Calculated properties

Calculations on orthorhombic MgP$_{2}$ (Pna2$_{1}$) with r2SCAN yield an average electron effective mass of 0.50 m_e.

Calculations on YNi2SiP (I4mm) with r2SCAN yield a V/N of 14 A^3/atom.

With HSE06, we obtain for orthorhombic SrMgAuSiGe (C222$_{1}$) a mean density of states in a window of roughly ±0.4 eV centred on E$_{F}$ of 0.201 states/eV per atom, a G$_{Hill}$ of 44.80 GPa, a VRH Young's modulus of 109.8 GPa, a highest phonon frequency at q = 0 for the cell used in the calculation of 356.4 cm-1, an enthalpy of mixing ΔH$_{mix}$ from the I$\bar{4}$m2 end members SrMgAuSi$_{2}$ and SrMgAuGe$_{2}$ of -0.449 meV/atom and a Poisson's ratio ν$_{H}$ in the Hill approximation of 0.225.

Calculations on tetragonal CaIr$_{2}$SiGe (I4mm) (+1% biaxial strain in the (100) plane) with HSE06 (remark: without LO-TO splitting) yield a highest phonon wavenumber at q = 0 (without LO–TO splitting) of 399 cm-1.

With r2SCAN, we obtain for alpha-cristobalite germania (P4$_{1}$2$_{1}$2) (+1.5% uniaxial strain along [100]) a V/N of 15 A^3/atom. In experiments on unstrained GeO2 (P42/mnm), the volume is 9.21 Å³/atom (diffraction).

Calculations on orthorhombic BePbPAs (I2$_{1}$2$_{1}$2$_{1}$) with PET-OMat-S (machine-learned potential) yield a softest optical mode frequency at q = 0 (negative if unstable) of 65.95 cm-1.

Calculations on tetragonal Ta$_{4}$WRu (P4/mmm) with r2SCAN yield a ρ$_{0}$ × λ (∥ c) of 23.33 10⁻¹⁶ Ω m².

With r2SCAN, we obtain for rhombohedral KCe$_{2}$FeO$_{6}$ (R$\bar{3}$) a net magnetic moment μ of 0.5 μ_B/atom.